Task: estimate the GGA-PBE result for HfRh (Pm-3m).
Answer: ρ 13.31 g/cm³, decomposition energy (negative if stable) 51 meV per atom, atomisation energy per atom 6.89 eV per atom and electronic density of states at the Fermi level N(E_F) 0.93 per eV per atom

Task: estimate the a constant relaxation time in r2SCAN with spin-orbit coupling result for Cs2SrPbSn3 (P2_1/m) (temperature: 300, doping: 20).
Answer: Seebeck coefficient at 300 K and an electron concentration of 10²⁰ cm⁻³ in the constant relaxation time approximation -213 μV/K and Seebeck coefficient at 300 K and a hole concentration of 10²⁰ cm⁻³ in the constant relaxation time approximation 164 μV/K

Task: estimate the r²SCAN result for NiBe3 (I4/mmm).
Answer: enthalpy of formation -0.3 eV per atom

Q: What does r2SCAN+U give for TlCuTiF7 (P-1)?
A: The ρ is 5.33 g/cm³ and the decomposition energy (negative if stable) is 37 meV per atom.

In experiments on NaVO3 (C2/c), the band gap is 3.1 eV (powder, 295 K, diffuse reflectance).
Task: estimate the HSE result for beta-sodium metavanadate (Pnma).
Answer: calculated electronic band gap 4.7 eV

Task: estimate the r2SCAN+rVV10 result for NaAl(CO3)2 (R-3).
Answer: ρ 2.97 g/cm³, decomposition energy (negative if stable) -90 meV per atom and atomisation energy per atom 5.87 eV per atom

Measurements on Cs2Hg3Se4 (Ibam) find a band gap of 2.1 eV.
Task: estimate the GGA-PBE result for Cs2Hg3Se4 (Ibam).
Answer: calculated smallest valence-to-conduction band separation at the same k-point 1.22 eV

Q: What does r²SCAN give for LaCu2 (P6/mmm)?
A: The ρ is 7.13 g/cm³, the decomposition energy (negative if stable) is -32 meV per atom, the atomisation energy per atom is 4.10 eV per atom and the electronic density of states at the Fermi level N(E_F) is 0.58 per eV per atom.